Computed values

Crystal & Space group & System & Theory & Remark & Result & measured \\
\hline
ordered Ta$_{0.25}$Nb$_{0.75}$Co$_{2}$ & #160 & -3% biaxial strain parallel to (0001) & CHGNet 0.3.0 (machine-learned potential) & - & volume per atom 12.5 Å^3/atom & - \\
Re$_{2}$AuNaO$_{8}$ & #82 & - & DFT (PBEsol) & - & volume per atom 13.7 Å^3/atom & - \\
Ge$_{2}$As$_{2}$Te$_{5}$ & #164 & +4.5% biaxial strain parallel to (0001) & HSE06@PBE & doubtful: the step to a band edge, which was taken from another method's bands, may not hold here & calculated band-gap energy 0.38 eV & - \\
hexagonal sodium bismuthide & #194 & - & DFT (PBEsol) & - & volumetric mass density 3.776 g/cm^3; average nearest-neighbor distance 3.164 angstrom; cell length a 5.414 angstrom; cell length c 9.630 angstrom; mean bond length between the Bi site and its 11 nearest neighbours 3.353 angstrom & density = 3.7 g/cm³ (X-ray density), a = 5.448, c = 9.655 Å (Na3As type) \\
Ti$_{6}$TaZrSi$_{8}$ & #25 & under 4 GPa pressure & MACE-MPA-0 (machine-learned potential) & - & volume per atom 14.7 Å^3/atom & - \\
WMoS3Se & - & sheet, -1.6% uniaxial strain in its plane, at right angles to a shortest lattice vector & GFN1-xTB (tight binding) & - & m$_{e}$* 0.57 mₑ & - \\
CuSe (copper(II) selenide) & #225 & - & SevenNet-l3i5 (machine-learned potential) & - & volume per atom 16.8 Å^3/atom & CuSe (P63/mmc): volume = 19.31 Å³/atom (diffraction) \\
ordered Sn$_{0.5}$Ge$_{0.5}$N & #46 & -2.25% biaxial (001) strain at constant perpendicular cell length & vdW-DF-C09 & - & harmonic average of the effective mass of holes over crystal directions 0.502 mₑ; ΔE vs. the undeformed cell 11.85 meV atom⁻¹; mean in-plane stress (negative in compression) -6.256 GPa & - \\
LiLaSb2O7 & I-4m2 & - & r2SCAN meta-GGA & doubtful & harmonic average of the effective mass of holes over crystal directions 5.859 mₑ & - \\
NaMoS3 & Pm-3m & at 1.5 gigapascals & MACE-MPA-0 (machine-learned potential) & - & volume per atom 20.7 Å^3/atom & - \\
NbWMo2S8 & Pmm2 & - & PBE+D3(BJ) & - & volume per atom 17.6 Å^3/atom & - \\
VWTaTiC$_{2}$ & #6 & - & r2SCAN meta-GGA & - & shortest V nearest-neighbour distance 2.059 angstrom; maximum first-shell V–neighbour separation r$_{max}$ 2.091 angstrom & - \\
rock-salt TiN & Fm-3m & - & DFT-LDA & - & volume per atom 9.1 Å^3/atom & volume = 9.49 Å³/atom (diffraction) \\
Pt$_{2}$Hf$_{2}$S$_{7}$Se & #8 & - & PET-OMat-S (machine-learned potential) & - & Hill shear modulus 22.53 GPa; Hill-averaged Young's modulus 57.38 GPa & - \\
ordered Sn$_{0.5}$Ge$_{0.5}$O$_{2}$ & #65 & -0.75% uniaxial deformation along [010] & DFT (PBE) & - & calculated smallest valence-to-conduction band gap at the same k-point 0.659 eV & - \\
Ti$_{2}$ZrHf$_{3}$N$_{6}$ & #2 & - & PET-OMat-S (machine-learned potential) & - & volume per atom 11.1 Å^3/atom & - \\
FeB (iron monoboride) & #141 & - & revTPSS & - & electronic DOS in a window of about ±0.2 eV centered on the Fermi energy 0.594 states/eV per atom; near-E$_{F}$ spin polarization -63.32 %; maximum site-projected spin moment 1.417 μ_B & FeB (Pnma): ordered moment = 1.1 μB (for Fe, 4 K, magnetisation) \\
1T'-molybdenum ditelluride & - & +4.5% biaxial (001) strain at constant perpendicular cell length & PBE+D3(BJ) & doubtful & ΔE vs. the undeformed cell 51.17 meV atom⁻¹ & - \\
ZrMo2O8 & C2/c & +2% uniaxial strain along [100] & HSE06@PBE & - & calculated band-gap energy 4.60 eV & - \\
TaAl & P-6m2 & - & DFT (PBE) & - & electronic DOS in a window of about ±0.2 eV centered on the Fermi energy 0.501 states/eV per atom; average Fermi velocity 5.735 10⁵ m/s & - \\
ScSbSe$_{2}$Te & - & two-dimensional structure, +2% in-plane biaxial strain & HSEsol & doubtful & ionization energy 6.49 eV & - \\
CuAgLa$_{2}$Si$_{2}$ & #187 & +0.8% uniaxial deformation along [0001] & DFT-LDA & - & electronic DOS in a window of about ±0.2 eV centered on the Fermi energy 0.662 states/eV per atom & - \\
WSeTe & #187 & +0.5% biaxial strain parallel to (0001) & r2SCAN meta-GGA & - & calculated band-gap energy 0.59 eV & - \\
SnK$_{2}$GeCl$_{6}$ & #123 & under 6 GPa pressure & DFT (PBEsol) & - & cell length a 5.061 angstrom; cell length c 10.10 angstrom; volumetric mass density 3.096 g/cm^3; average nearest-neighbor distance 2.694 angstrom; shortest Cl nearest-neighbour distance 2.444 angstrom; maximum first-shell Cl–neighbour separation r$_{max}$ 2.606 angstrom & - \\